Simulation summary

When Al5WTi2 (Pmmm) is calculated with GGA-PBEsol, the elastic Debye temperature is 485.2 K.
We ran r²SCAN on Co2YSiSb (I4mm) and found that its density is 7.029 g/cm³, its mean distance to the nearest neighbour is 2.453 Å, its lattice constant a is 4.078 Å, its lattice constant c is 10.13 Å and its mean distance from the Sb site to its 5 nearest neighbours is 2.521 Å.
We ran PET-OMAD-S (machine-learned potential) on Mo3V (Fm-3m) (remark: without LO-TO splitting) and found that its highest zone-center phonon frequency is 258 cm⁻¹.
We ran GGA-PBEsol on Pd2AuAl3 (P4/mmm) (on the lattice of Pd2NiAl3) and found that its theoretical band gap is 0.00 eV.
We ran r²SCAN+D3(BJ) on γ-gallium monoselenide (R3m) and found that its volume is 24.5 Å³ per atom. In the lab, GaSe (P63/mmc) shows a volume of 24.24 Å³/atom (diffraction).
When PtTa (Pmma) is calculated with GGA-PBEsol, the formation energy is -0.65 eV per atom.
When SnCu2Te3 (Imm2) (biaxially strained by +1.6% in the (001) plane) is calculated with PBEsol+D3, the density of states within about 0.2 eV of the Fermi level is 0.148 states/eV per atom.
We ran B1WC on ZnBeS2 (Cm) and found that its theoretical band gap is 4.03 eV.
We ran GGA-PBEsol on LaYAg2 (Amm2) and found that its volume is 25.5 Å³ per atom.
When RbHgBiCl6 (P312) is calculated with MS-PBEl, the formation energy is -1.06 eV per atom.
We ran GGA-PBEsol on Os3As2 (P-3m1) (remark: without LO-TO splitting) and found that its highest zone-center phonon frequency is 274 cm⁻¹.
We ran GGA-PBEsol on RuNbSi (P-6m2) (biaxially strained by +2% in the (10-10) plane) and found that its density of states within about 0.2 eV of the Fermi level is 0.548 states/eV per atom, its mean Fermi velocity is 5.126 10⁵ m/s, its energy relative to the unstrained cell is 13.54 meV/atom and its mean in-plane stress, positive in tension is 7.188 GPa.
When ordered Hg0.5Mg0.5Se0.75Te0.25 (P-4m2) (biaxially strained by +0.8% in the (100) plane) is calculated with LDA (remark: without LO-TO splitting), the highest zone-center phonon frequency is 292 cm⁻¹.
When Mg2CdSTe2 (C222) is calculated with SOGGA, the mean electron effective mass is 0.12 electron masses.
We ran DSH on HfSn2S6 (P-3m1) and found that its theoretical band gap is 2.32 eV.
When B3N2P (I-4m2) is calculated with HSE, the theoretical band gap is 2.42 eV.
When B5N4Sb (I-4) is calculated with LDA, the hole mass (harmonic mean over directions) is 0.856 m_e.
When RhV5Si2 (P-4m2) (lattice parameters set to V5RhGa2 values) is calculated with GGA-PBEsol, the resistivity from phonons at 300 K (in the basal plane) is 46.22 μΩ cm, the resistivity from phonons at 300 K (along c) is 47.61 μΩ cm, the electron-phonon coupling constant λ is 0.585 and the electrons' mean free path at 300 K is 2.533 nm.
When ScSbO4 (Cmmm) (under biaxial strain of -3% in the (010) plane, other dimensions fixed) is calculated with GGA-PBEsol, the energy relative to the unstrained cell is 42.89 meV/atom and the mean in-plane stress, positive in tension is -20.48 GPa.
We ran SOGGA11 on InScFr2I6 (Fm-3m) and found that its mean electronic relative permittivity is 3.028, its long-wavelength refractive index (mean over directions) is 1.740 and its birefringence (extraordinary less ordinary index) is 0.000.
When RbNiSbF6 (P3) is calculated with PBEsol0, the largest spin moment on one atom is 1.771 μB.
When PbGeSi (P-1) is calculated with LAK, the density of states within about 0.4 eV of the Fermi level is 0.087 states/eV per atom.
When AuZn5 (P-62m) (-1.5% biaxial strain in the (0001) plane, other dimensions held) is calculated with GGA-PBEsol (remark: without LO-TO splitting), the highest zone-center phonon frequency is 215 cm⁻¹.
We ran GGA-PBEsol on ordered In0.5Al0.5As0.75Sb0.25 (R3m) (+1% axial strain in the [1-100] direction) and found that its volume is 27.0 Å³ per atom.